Co₂NiAl₂ [#160] / PET-OMat-S (machine-learned potential) / volume: 11.8 Å³ per atom
LiCu₂VSe₄ [#111] / HSE / volume: 24.7 Å³ per atom
Ti3TaC2 [R-3m] / GGA-PBEsol / volume: 13.1 Å³ per atom
HfSn₃S₆Se₂ [#166] / GGA-PBEsol / volume: 23.9 Å³ per atom
Ta₂CrMn₂Fe [#12] / GGA-PBEsol / volume: 12.8 Å³ per atom
tetragonal GeO₂, -1% uniaxial strain along [001] / PET-OMat-S (machine-learned potential) / volume: 9.7 Å³ per atom [experimental value: unstrained GeO2 (P42/mnm): volume 9.22 Å³/atom (diffraction)]
ordered Cd₀.₆Zn₀.₄Te [#160], -1.5% uniaxial strain along [11-20] / PET-OMat-S (machine-learned potential) / volume: 33.4 Å³ per atom
Co₄Al₃Ge [#123], -1% biaxial strain in the (001) plane / GGA-PBEsol / volume: 11.3 Å³ per atom
RbPbSbBr₆ [#149] / PET-MAD-S 1.6 (machine-learned potential) / volume: 41.0 Å³ per atom
Mg₃Y₃IrSi₂ [#189] / PET-OMat-S (machine-learned potential) / volume: 21.3 Å³ per atom
ScTiCu2 [Pmma] / HSE (remark: doubtful) / volume: 15.9 Å³ per atom
Ga5PAs3Sb [R3m] / N12 / volume: 23.1 Å³ per atom
SrYAuS₃ [#63] / GGA-PBEsol / volume: 21.9 Å³ per atom
Co₄Mn₃Fe [#229] / r²SCAN / volume: 11.5 Å³ per atom
Bi₃AsSe₆ [#160], +1% biaxial strain in the (0001) plane / rVV10 / volume: 28.7 Å³ per atom
Cu₂ZnGeTe₄ [#82], -1.5% biaxial strain in the (001) plane / r²SCAN / volume: 26.8 Å³ per atom
Ba₂ScSbO₆ [#225] / HSE / volume: 13.8 Å³ per atom
Ba₃IrO₆ [#12] / optPBE-vdW (remark: not the ground state) / volume: 17.3 Å³ per atom
CaAg₂ [#74], +1.5% biaxial strain in the (010) plane / HSE / volume: 24.4 Å³ per atom [experimental value: unstrained CaAg2 (Imma): volume 23.05 Å³/atom (diffraction)]
RbLi₂InBr₅Cl [#1] / GGA-PBEsol / volume: 31.2 Å³ per atom
Bi₃SbS₄Te₂ [#8] / r²SCAN+D3(BJ) / volume: 28.3 Å³ per atom
Pt3Ag [I4/mmm] / r²SCAN / volume: 15.6 Å³ per atom [experimental value: Pt3Ag (Pm-3m): volume 14.83 Å³/atom (diffraction)]
Sc₆Al₂O [#225] / HSE / volume: 19.2 Å³ per atom
La₂LuAlO₆ [#148] / r²SCAN+D3(BJ) / volume: 12.6 Å³ per atom